crystal  case  experimental value  theory  remark  highest-frequency Γ mode without LO–TO splitting [cm^-1]
2H-niobium disulphide  at a pressure of 6 GPa  NbS2 (3-layer polytype, R3m) at ambient pressure: highest zone-centre phonon 450 cm⁻¹ (Raman spectroscopy)  rev-vdW-DF2  without LO-TO splitting  412